Simulation summary

r²SCAN run on BaIr2Al5 (Immm) finished: volume per atom = 20.9 Å3/atom
r2SCAN+rVV10 run on monoclinic Tl₂IrBr₂Cl₄ (#12) finished: volume per atom = 26.1 Å3/atom
r²SCAN run on orthorhombic lithium dihydrogen arsenate (#33) finished: volume per atom = 11.3 Å3/atom; vs lab value: volume = 11.31 Å³/atom (diffraction)
r²SCAN run on Cu3Ge (I4/mmm) finished: volume per atom = 12.4 Å3/atom
r²SCAN run on ZrTiCo2Ir2Zn2 (P-4m2) finished: volume per atom = 14.1 Å3/atom
r2SCAN+rVV10 run on tetragonal Fr₄PoSe (#123) finished: volume per atom = 57.4 Å3/atom
r²SCAN run on hexagonal Ba₃Sr₃AgIn₂ intermetallic (#189) finished: volume per atom = 42.0 Å3/atom
r2SCAN+rVV10 run on RbLiAl2Cl8 (R-3) finished: volume per atom = 24.9 Å3/atom
r2SCAN+U run on BaNi(SeO3)2 (Pnma) finished: volume per atom = 14.8 Å3/atom
r²SCAN run on orthorhombic titanium indium boride Ti₂InB₂ (#65) finished: volume per atom = 12.6 Å3/atom
r2SCAN+U+rVV10 run on CoOCl2 (Immm) finished: volume per atom = 17.5 Å3/atom
r²SCAN run on orthorhombic HfNiPdPt intermetallic (#47) finished: volume per atom = 14.9 Å3/atom